Benchmark for NaSrSb (P-62m)

### Lattice constant a
| source | value | notes |
|---|---|---|
| GGA-PBEsol | 8.176 Å | calculated |
| expt. | 8.218 Å | single crystal, 200 K, single-crystal X-ray diffraction |

### Lattice constant c
| source | value | notes |
|---|---|---|
| GGA-PBEsol | 4.829 Å | calculated |
| expt. | 4.848 Å | single crystal, 200 K, single-crystal X-ray diffraction |